Computed values

As measured, unstrained TiSe2 (1T, normal state (1x1x1), P-3m1) has a band gap of 0.08 eV (300 K, ARPES). We ran HSE06+D3(BJ) on TiSe2 (P63mc) (biaxial ε∥ = -1.6%, (0001) plane) and found that its calculated electronic band gap is 0.00 eV.

We ran r2SCAN meta-GGA on ordered Cd0.25Hg0.75S (R3m) ([1-100] axis strained by +2.4%, remaining dimensions unchanged) (remark: doubtful: the gap is so narrow that the bands may be crossed or inverted) and found that its calculated electronic band gap is 0.03 eV.

When VAg6In (P4/mmm) is calculated with r2SCAN+SOC (remark: not the ground state), the calculated electronic band gap is 0.00 eV.

When ZrW2AlC4 (C2/m) is calculated with BLYP, the calculated electronic band gap is 0.00 eV.

When TiNbO4 (I-4m2) is calculated with PBEsol+DMFT, the calculated electronic band gap is 0.00 eV.

In the lab, C (diamond, Fd-3m) at ambient pressure shows a band gap of 5.4 eV (300 K). When 3R graphite (C) (P = 2 GPa) is calculated with r2SCAN meta-GGA, the calculated electronic band gap is 0.00 eV.

When La2TaNbO8 (P2) (+2.25% [100]/[010] shear strain) is calculated with HSE06 hybrid DFT, the calculated electronic band gap is 5.16 eV.

When Ba2TlSbO6 (Fm-3m) (biaxial ε∥ = -4.5%, (001) plane) is calculated with r2SCANh, the calculated electronic band gap is 1.55 eV.

When Zr2HfCu3 (P4/mmm) is calculated with DFT-LDA, the calculated electronic band gap is 0.00 eV.

When CoAl2Si2 (C2/m) is calculated with HSE06 hybrid DFT, the calculated electronic band gap is 0.00 eV.

When MgNa2SnTe4 (I-4) is calculated with HSE06 hybrid DFT (remark: doubtful: it relaxed to a cell whose proportions differ from the given one's by over 8%), the calculated electronic band gap is 2.26 eV.

When TiRhCu2Ni2 (Imm2) is calculated with revTPSS, the calculated electronic band gap is 0.00 eV.